DFT results

Calculations on Ta2WCo [No. 225] with r2SCAN yield a mean atomic volume of 15.8 Å³ per atom.

With r2SCAN-L, we obtain for Si2Ge3C [No. 44] a mean atomic volume of 17.9 Å³ per atom.

Calculations on Hg2GePbBi4 [No. 82] with HSE06 yield a mean atomic volume of 37.3 Å³ per atom.

Experiment gives ZrGe2 (Cmcm) a volume of 17.78 Å³/atom (diffraction). With r2SCAN, we obtain for zirconium digermanide [No. 11] a mean atomic volume of 18.2 Å³ per atom.